Simulation summary

When Mn3WO6 (R-3) (-1.5% uniaxial strain along [11-20]) is calculated with DFT (PBEsol) (remark: not the ground state), the net magnetic moment μ is 1.50 μB per atom.
When Ni3Pb (Pm-3m) (on the lattice of Pd3Pb) is calculated with HSE06 hybrid DFT, the calculated VBM–CBM gap is 0.00 eV.
When orthorhombic cesium lead bromide (-0.8% axial strain in the [010] direction) is calculated with MGGAC, the energy at which optical absorption first reaches 10 per micrometre is 4.587 eV, the reflectance R at λ = 589 nm is 10.62 %, the real part of the complex refractive index at 589 nm is 1.967, the extinction coefficient at 589 nm is 0.000, the real part of the complex refractive index at 193 nm is 1.839 and the extinction coefficient at 193 nm is 1.336.
We ran B3PW91 on KHSe (Cc, No. 9) and found that its calculated direct gap E_g,dir is 4.238 eV and its median optical transition energy E_med is 8.852 eV.
When Mg7Bi2 (P-31m) is calculated with HSE06 hybrid DFT (remark: doubtful), the DOS within ~0.2 eV of E_F is 0.381 states/eV per atom.
We ran HSE06 hybrid DFT on Sr2Co3Ag4 (Fmmm) (remark: not the ground state) and found that its DOS within ~0.2 eV of E_F is 0.282 states/eV per atom, its spin polarisation near the Fermi level is 1.13 % and its highest spin moment of any atom is 1.965 μB.
We ran rVV10 on carbon dioxide (Pbcn, No. 60) and found that its formation enthalpy is -1.43 eV/atom.
When unstrained Bi4Se3 (R-3m) is measured, the volume is 30.08 Å³/atom (diffraction). When laitakarite (Bi4Se3) (R-3m) (-1% biaxial strain in the (10-10) plane) is calculated with HSE06+D3(BJ), the average volume per atom is 28.4 A^3/atom.
We ran vdW-DF2 on As2Te5 (C2/m) (+2% biaxial strain in the (100) plane, other dimensions held) and found that its calculated VBM–CBM gap is 0.00 eV.
When MgAg5Al4 (P4/mmm, No. 123) is calculated with r²SCAN-L, the formation enthalpy is 0.03 eV/atom.
We ran DFT (PBEsol) on WCo2Zn (P4/mmm, No. 123) (ε_biax = -0.8% in the (001) plane) and found that its DOS within ~0.2 eV of E_F is 0.716 states/eV per atom, its ⟨v_F⟩ is 4.011 10⁵ m/s, its strain energy per atom is 1.590 meV/atom and its direction-averaged in-plane stress σ_ip (positive for tension) is -2.502 GPa.
In experiments on Cu2ZnGeS2Se2 (alloy, I-4), the band gap is 1.69 eV (film, external quantum efficiency edge). When Cu2ZnGeS2Se2 (Fmm2, No. 42) is calculated with MS2, the calculated VBM–CBM gap is 0.31 eV.
When Cu2SnTe3 (Imm2) (+1.5% biaxial strain in the (010) plane, other dimensions held) is calculated with r2SCAN meta-GGA, the avg. NN distance r_NN is 2.635 Å, the shortest bond length from Cu to its first coordination sphere is 2.598 Å and the d_max from Cu to its first coordination shell is 2.613 Å.
When Mo2InGaO8 (Imm2) is calculated with LAK, the DOS within ~0.4 eV of E_F is 0.204 states/eV per atom, the spin polarisation near the Fermi level is 92.54 % and the highest spin moment of any atom is 1.283 μB.
When Zn5Se4Te (P3m1, No. 156) is calculated with HSE06 hybrid DFT, the calculated direct gap E_g,dir is 1.497 eV.
When magnesium metagermanate (R32, No. 155) is calculated with DFT (PBEsol), the lowest optical phonon frequency at Γ (imaginary shown as negative) is 207.1 cm-1.
When Ba2TlSbO6 (R-3, No. 148) is calculated with DFT (PBEsol) (remark: doubtful), the mean electronic dielectric constant ε_∞ is 6.135 and the long-wavelength refractive index n_∞ averaged over polarisation directions is 2.477.
When TiW3S6Se2 (R-3m, No. 166) is calculated with HSEsol, the calculated VBM–CBM gap is 0.00 eV.
Measurements on unstrained Pb3O4 (red lead, P42/mbc) find a band gap of 2.14 eV. When minium (red lead) (-3.6% axial strain in the [110] direction) is calculated with GW (G0W0 from r²SCAN), the calculated VBM–CBM gap is 2.14 eV.
When hexagonal GST-147 (P-3m1, No. 164) (+1.5% shear deformation between [0001] and [1-100]) is calculated with r²SCAN+rVV10, the avg. NN distance r_NN is 3.003 Å, the shortest bond length from Te to its first coordination sphere is 2.975 Å and the d_max from Te to its first coordination shell is 3.180 Å.
We ran PET-OMAD-S (machine-learned potential) on TiRh2Al5 (Cm, No. 8) and found that its average volume per atom is 14.7 A^3/atom.
We ran DFT-LDA on VW3S4Se4 (Imm2) (remark: doubtful: it includes the strain energy of another functional's geometry) and found that its formation enthalpy is -0.84 eV/atom.
We ran DFT-LDA on CdSbS2Cl (C2/m, No. 12) (remark: doubtful: it includes the strain energy of another functional's geometry) and found that its formation enthalpy is -0.68 eV/atom.
When hexagonal diamond silicon (P6_3/mmc, No. 194) (ε_biax = -3.6% in the (11-20) plane) is calculated with r2SCAN meta-GGA, the out-of-plane strain normal to (11-20) is 2.037 %.